Computed values

formula, symmetry, method, calculated energy gap [eV], measured
alpha-La₂S₃, -, PBEsol, 0.82, La2S3 (phase not stated): band gap = 3.0 eV
aluminum hydride AlH₃, #167, PBE0, 4.27, "optical gap = 3.72 eV (powder, UV-vis diffuse reflectance absorption edge)"
V4O7, P-1, vdW-DF3-opt2, 0.00, band gap = 0.15 eV
ThOTe, #129, PBE, 0.27, "optical gap = 1.45 eV (at an unstated temperature, by optical absorption, on a single crystal)"